Computed values

HfZr₃Pd₂ (P4mm, tetragonal) by r²SCAN -> resistivity from phonons at 300 K (in the basal plane) 19.80 μΩ cm, resistivity from phonons at 300 K (along c) 27.31 μΩ cm, electron-phonon coupling constant λ 0.412, electrons' mean free path at 300 K 7.327 nm
Zr₂NbMoC₃ (R3m, rhombohedral), lattice fixed to that of Ta₂NbMoC₃ by r²SCAN -> resistivity from phonons at 300 K (in the basal plane) 29.39 μΩ cm, resistivity from phonons at 300 K (along c) 157.4 μΩ cm, electron-phonon coupling constant λ 0.530, electrons' mean free path at 300 K 4.823 nm
Mo₂CGe (R3m, rhombohedral) by r²SCAN -> resistivity from phonons at 300 K (in the basal plane) 60.20 μΩ cm, resistivity from phonons at 300 K (along c) 83.89 μΩ cm, electron-phonon coupling constant λ 1.596, electrons' mean free path at 300 K 1.633 nm
HfZrCSe (P6₃mc, hexagonal), lattice fixed to that of HfZrCS by GGA-PBEsol -> resistivity from phonons at 300 K (in the basal plane) 9.684 μΩ cm, resistivity from phonons at 300 K (along c) 15.15 μΩ cm, electron-phonon coupling constant λ 0.108, electrons' mean free path at 300 K 31.45 nm
SrPd2P2 (P4/mmm) by r²SCAN -> resistivity from phonons at 300 K (in the basal plane) 28.34 μΩ cm, resistivity from phonons at 300 K (along c) 32.56 μΩ cm, electron-phonon coupling constant λ 1.012, electrons' mean free path at 300 K 9.018 nm; vs measured: SrPd2P2 (I4/mmm): electron–phonon coupling constant = 0.42 (single crystal, by McMillan's formula)
IrPt3 (P4/mmm) by r²SCAN -> resistivity from phonons at 300 K (in the basal plane) 12.01 μΩ cm, resistivity from phonons at 300 K (along c) 15.72 μΩ cm, electron-phonon coupling constant λ 0.605, electrons' mean free path at 300 K 4.415 nm
MoRu7 (P-6m2) by r²SCAN -> resistivity from phonons at 300 K (in the basal plane) 11.50 μΩ cm, resistivity from phonons at 300 K (along c) 15.21 μΩ cm, electron-phonon coupling constant λ 0.645, electrons' mean free path at 300 K 5.714 nm
MgTiZr₂C (P4/mmm, tetragonal), lattice fixed to that of MgScZr₂C by r²SCAN -> resistivity from phonons at 300 K (in the basal plane) 41.79 μΩ cm, resistivity from phonons at 300 K (along c) 38.77 μΩ cm, electron-phonon coupling constant λ 0.340, electrons' mean free path at 300 K 4.271 nm
Ba2TaS2Se2 (I4/mmm) by r²SCAN -> resistivity from phonons at 300 K (in the basal plane) 72.41 μΩ cm, resistivity from phonons at 300 K (along c) 149.8 μΩ cm, electron-phonon coupling constant λ 0.413, electrons' mean free path at 300 K 3.990 nm
Ti2NAs (P63/mmc), on the lattice of Ti2NP by r²SCAN -> resistivity from phonons at 300 K (in the basal plane) 22.18 μΩ cm, resistivity from phonons at 300 K (along c) 22.45 μΩ cm, electron-phonon coupling constant λ 0.212, electrons' mean free path at 300 K 12.49 nm
Ti2PdAgAl2 (P-6m2) by r²SCAN -> resistivity from phonons at 300 K (in the basal plane) 106.7 μΩ cm, resistivity from phonons at 300 K (along c) 19.89 μΩ cm, electron-phonon coupling constant λ 0.600, electrons' mean free path at 300 K 2.546 nm
vanadium(II) sulfide (P6̄m2, hexagonal), lattice fixed to that of TiS by GGA-PBEsol -> resistivity from phonons at 300 K (in the basal plane) 29.69 μΩ cm, resistivity from phonons at 300 K (along c) 15.71 μΩ cm, electron-phonon coupling constant λ 0.331, electrons' mean free path at 300 K 4.332 nm
PtAg (P6₃/mmc, hexagonal) by GGA-PBEsol -> resistivity from phonons at 300 K (in the basal plane) 3.936 μΩ cm, resistivity from phonons at 300 K (along c) 4.686 μΩ cm, electron-phonon coupling constant λ 0.196, electrons' mean free path at 300 K 24.76 nm
Sr₂PtAuN (P4/mmm, tetragonal) by r²SCAN -> resistivity from phonons at 300 K (in the basal plane) 22.75 μΩ cm, resistivity from phonons at 300 K (along c) 6.379 μΩ cm, electron-phonon coupling constant λ 0.238, electrons' mean free path at 300 K 13.79 nm
Mg₃Rh₂PdIn₃ (P6̄2m, hexagonal) by r²SCAN -> resistivity from phonons at 300 K (in the basal plane) 14.58 μΩ cm, resistivity from phonons at 300 K (along c) 27.84 μΩ cm, electron-phonon coupling constant λ 0.348, electrons' mean free path at 300 K 9.071 nm
Sc₃MoSn₂N₂ (P3m1, trigonal) by r²SCAN -> resistivity from phonons at 300 K (in the basal plane) 24.23 μΩ cm, resistivity from phonons at 300 K (along c) 197.8 μΩ cm, electron-phonon coupling constant λ 0.478, electrons' mean free path at 300 K 6.812 nm
ScAuAg (I4mm, tetragonal) by r²SCAN -> resistivity from phonons at 300 K (in the basal plane) 9.580 μΩ cm, resistivity from phonons at 300 K (along c) 11.03 μΩ cm, electron-phonon coupling constant λ 0.161, electrons' mean free path at 300 K 17.30 nm
TiMo₂Nb₃C₃ (R3, rhombohedral) by r²SCAN -> resistivity from phonons at 300 K (in the basal plane) 36.04 μΩ cm, resistivity from phonons at 300 K (along c) 32.66 μΩ cm, electron-phonon coupling constant λ 0.374, electrons' mean free path at 300 K 5.548 nm
WIr2Ga (P4/mmm) by r²SCAN -> resistivity from phonons at 300 K (in the basal plane) 10.60 μΩ cm, resistivity from phonons at 300 K (along c) 8.095 μΩ cm, electron-phonon coupling constant λ 0.517, electrons' mean free path at 300 K 17.07 nm
LaAu2AgGa2 (P-3m1) by r²SCAN -> resistivity from phonons at 300 K (in the basal plane) 26.75 μΩ cm, resistivity from phonons at 300 K (along c) 139.9 μΩ cm, electron-phonon coupling constant λ 0.938, electrons' mean free path at 300 K 4.111 nm
AlB2-type MgB2 (P6/mmm) by GGA-PBEsol -> resistivity from phonons at 300 K (in the basal plane) 5.902 μΩ cm, resistivity from phonons at 300 K (along c) 5.432 μΩ cm, electron-phonon coupling constant λ 0.592, electrons' mean free path at 300 K 19.53 nm; vs measured: resistivity = 9.6 μΩ cm (polycrystal, 300 K), resistivity = 16 μΩ cm (single crystal, 270 K, approximate), electron–phonon coupling constant = 0.89 (polycrystal, 87.7% dense, by McMillan's formula, McMillan formula with Tc = 39 K)
Ti₄AuSiN₂ (P6̄m2, hexagonal) by r²SCAN -> resistivity from phonons at 300 K (in the basal plane) 24.43 μΩ cm, resistivity from phonons at 300 K (along c) 132.7 μΩ cm, electron-phonon coupling constant λ 0.328, electrons' mean free path at 300 K 5.853 nm
Sc₂WMo (P4mm, tetragonal) by r²SCAN -> resistivity from phonons at 300 K (in the basal plane) 15.16 μΩ cm, resistivity from phonons at 300 K (along c) 42.40 μΩ cm, electron-phonon coupling constant λ 0.237, electrons' mean free path at 300 K 8.161 nm
TiRuSi (I4mm, tetragonal) by r²SCAN -> resistivity from phonons at 300 K (in the basal plane) 72.85 μΩ cm, resistivity from phonons at 300 K (along c) 62.38 μΩ cm, electron-phonon coupling constant λ 0.546, electrons' mean free path at 300 K 2.697 nm